DFT results

compound	symmetry	system	theory	remark	result	lab value
Mg-La-Y compound MgLa2Y	P4/mmm, tetragonal	-	PBEsol	-	density of states N(E) averaged over approximately E_F ± 0.2 eV 1.203 states/eV per atom; average v_F 2.912 10⁵ m/s	-
Ga2CO	R-3m	-	PBEsol	without LO-TO splitting	highest optical phonon frequency at Γ 605 cm⁻¹	-
Cd5Mg2Se2Te5	R3m, rhombohedral	-	r2SCAN	-	lattice parameter along the a axis 4.528 Å; c 77.50 Å; mass density 5.093 g/cm³; mean distance to the closest neighbouring atom 2.744 Å	-
strontium aluminum niobium oxide Sr2AlNbO6	I4/m, tetragonal	-1.2% [110] uniaxial strain	MACE-MPA-0+D3(BJ) (machine-learned potential)	-	strain energy per atom 1.311 meV atom⁻¹; uniaxial tensile stress (negative in compression) -2.974 GPa	-
AsCl5Rb2	I4mm, tetragonal	in the unit cell of Rb2AsBr5	HISS	-	calculated minimum vertical band gap 4.823 eV	-
AsCd2Sb3Sn2	C2, monoclinic	-1.5% [100] uniaxial strain	r2SCAN	-	strain energy per atom 1.131 meV atom⁻¹; uniaxial tensile stress (negative in compression) -0.723 GPa	-
Ba3Ca	I4/mmm	on the lattice of Ba3Sr	PBEsol	-	in-plane ρλ product 34.29 10⁻¹⁶ Ω m²; ρλ along the c-axis 31.38 10⁻¹⁶ Ω m²	-
beryllium mercury zinc telluride BeHgZn2Te4	I-4, tetragonal	-	mTASK	doubtful	conduction-band effective mass 0.21 m_0	-
Nb-Ga compound Nb3Ga2	P4/mbm, tetragonal	-	r2SCAN	-	density of states N(E) averaged over approximately E_F ± 0.2 eV 0.396 states/eV per atom	-
osmium boride OsB	Immm, orthorhombic	-	HISS	-	calculated energy band gap 0.0 eV	-
Ta-Ir-Ni compound TaIr2Ni	P4/mmm, tetragonal	-	LDA	-	density of states N(E) averaged over approximately E_F ± 0.2 eV 0.776 states/eV per atom; average v_F 3.020 10⁵ m/s	-
indium gallium aluminum antimonide In2Ga2AlSb5	I-4m2, tetragonal	-	SCAN0	-	calculated minimum vertical band gap 1.164 eV	-
BeCd4S4Se	R3m, rhombohedral	-	r²SCAN0+SOC	-	calculated energy band gap 2.7 eV	-
Pb5S4Se	R3m, rhombohedral	in the unit cell of Hg5S4Se	LDA	-	calculated energy band gap 0.0 eV	-
GaSi5	P-6m2	-	r2SCAN	-	mean atomic volume 14 Å^3/atom	-
cadmium yttrium gallium silicide Cd2Y6Ga3Si	I4mm, tetragonal	-	PBEsol	-	lowest q = 0 optical phonon frequency ν_opt (minus sign if imaginary) 57.60 cm⁻¹	-
In2O7Si2	C2/m, monoclinic	+1% [001] uniaxial strain	r2SCAN	-	mean atomic volume 12 Å^3/atom	unstrained In2O7Si2 (C2/m): volume 11.89 Å³/atom (300 K, diffraction)
lithium scandium iridium antimonide LiScIrSb	F-43m, cubic	-	vdW-DF3-opt1	-	hole eff. mass (directional harmonic avg.) 0.319 m_0	-
Sc-Cu-Al compound ScCu2Al	Fm-3m, cubic	-	LDA	-	mean atomic volume 14 Å^3/atom	-
silver indium telluride AgInTe2	I-42d, tetragonal	-	PBEsol	doubtful: the gap is so narrow that the bands may be crossed or inverted	calculated energy band gap 0.1 eV	band gap 0.97 eV (chalcopyrite, 300 K)
magnesium gold gallium selenide MgAuGaSe3	Cm, monoclinic	-	PET-MAD-S 1.6 (machine-learned potential)	-	Hill shear modulus 15.02 GPa; Young's modulus E in the Hill approximation 40.85 GPa; Poisson's ratio (Voigt–Reuss–Hill average) 0.360; longitudinal acoustic velocity (polycrystalline average) 3.441 km s⁻¹; isotropic aggregate V_S 1.609 km s⁻¹; Debye temperature derived from elastic moduli 184.0 K	-
Pd-Cu-Ga compound PdCuGa2	P4/mmm, tetragonal	in the unit cell of PdCuAl2	PBEsol	doubtful	average v_F 10.50 10⁵ m/s	-
brownmillerite In2O5Sr2	-	-0.8% [100] uniaxial strain	DSH	-	calculated energy band gap 3.6 eV	-
LiY2AuO2Te2	P-4m2	-	LDA	-	enthalpy of formation -2.2 eV per atom	-